| compound | space group | case | theory | remark | result | observed |
|---|---|---|---|---|---|---|
| NbIr | Pmma, orthorhombic | - | MACE-MPA-0 (machine-learned potential) | - | V/N 16 Å^3/atom | NbIr (P4/mmm): volume 15.68 Å³/atom (diffraction) |
| V5MnFe4 | P4/mmm, tetragonal | +3% biaxial strain in the (001) plane | WC | - | net magnetization 0.3 Bohr magnetons per atom | - |
| In2Al3NP4 | R3m | - | PET-MAD-S 1.6 (machine-learned potential) | - | V/N 20 Å^3/atom | - |
| Pd3NiSn2Sb6 | R-3, rhombohedral | +1.5% biaxial strain in the (10-10) plane, other dimensions held | DFT (PBEsol) | - | D(E) averaged from about 0.4 eV below to about 0.4 eV above E_F 0.449 states/eV per atom; strain energy 6.138 meV/atom; average in-plane stress (tensile positive) 2.896 GPa | - |
| C4H10Br2CuN10 | P-1 | - | rVV10 | doubtful: two programs disagree under rVV10 | calculated energy band gap 0.7 eV | - |
| C15H7Cl2N4O2 | P21/c, monoclinic | at 2 GPa | PET-MAD-S 1.6+D3(BJ) (machine-learned potential) | - | V/N 11 Å^3/atom | C15H7Cl2N4O2 (P21/c) at ambient pressure: volume 11.85 Å³/atom (293 K, diffraction) |
| W2Pt4Ni3 | C2/m, monoclinic | +1.2% uniaxial strain along [100] | HSE06 hybrid DFT | - | D(E) averaged from about 0.2 eV below to about 0.2 eV above E_F 0.349 states/eV per atom | - |
| FePt2Ag | P4/mmm, tetragonal | on the lattice of FePt2Zn | DFT (PBEsol) | - | net magnetization 0.9 Bohr magnetons per atom | - |